Computed values

| Compound | Space group | System | Method | Remark | Result | measured |
|---|---|---|---|---|---|---|
| hexagonal VInO3 | P6_3mc | - | r²SCAN+U | the magnetic order is undecided | maximum local magnetic moment 1.48 μB; μ_0M_s 0.39 T; energy of the lowest non-ferromagnetic order relative to the ferromagnetic state 0.0 meV per magnetic atom | - |
| orthorhombic Bi3RhCo | Cmmm | - | r²SCAN+rVV10 | - | elastic shear modulus 14 GPa; Young modulus 38 GPa | - |
| cubic SnBeNiMg | F-43m | - | r²SCAN | - | volume 14.6 Å³ per atom | - |
| triclinic vanadium(III) oxyfluoride (VOF) | P-1 | - | r²SCAN+U | - | calculated minimum direct band gap 0.94 eV | - |
| monoclinic ZnLa2SrO5 | P2_1/c | - | r²SCAN | - | mass density 6.23 g/cm^3; decomposition energy ΔEd (compound minus competing phases) 30 meV atom⁻¹; E_coh 5.86 eV/atom | - |
| monoclinic VSiO3 | C2/c | double counting: following, bands: pbesol, kelvin: 600 | PBEsol+DMFT at 600 K | - | DMFT magnetic-ion character of the band-edge states (lesser of the two edge values, 0 if there is no gap or a broad band defines it) 0.00 % | - |
| monoclinic Nb7C2 | C2/m | - | r²SCAN | - | mass density 8.03 g/cm^3; decomposition energy ΔEd (compound minus competing phases) 47 meV atom⁻¹; E_coh 7.04 eV/atom; total density of states (TDOS) at EF 0.53 per eV per atom | - |
| orthorhombic Bi3Pd2YSr | Cmcm | - | r²SCAN | - | net magnetization 0.00 μ_B/atom | - |
| hexagonal Sr4SiSe2 | P6_3/mmc | - | r²SCAN | - | formation energy -1.36 eV/atom | - |
| trigonal SnAlN | P3m1 | - | r²SCAN+rVV10 | - | mass density 5.63 g/cm^3; decomposition energy ΔEd (compound minus competing phases) 94 meV atom⁻¹; E_coh 5.03 eV/atom; total density of states (TDOS) at EF 0.13 per eV per atom | - |
| orthorhombic FeO3 | Imma | - | HSE06 | - | mass density 4.22 g/cm^3; decomposition energy ΔEd (compound minus competing phases) 513 meV atom⁻¹ | - |
| YIG garnet | - | - | r²SCAN+U | - | elastic shear modulus 77 GPa; Young modulus 199 GPa | shear modulus = 78.33 GPa (garnet, cubic, 293 K, Hill average of single-crystal constants, ultrasonic pulse), Young's modulus = 200.5 GPa (polycrystal, 295 K) |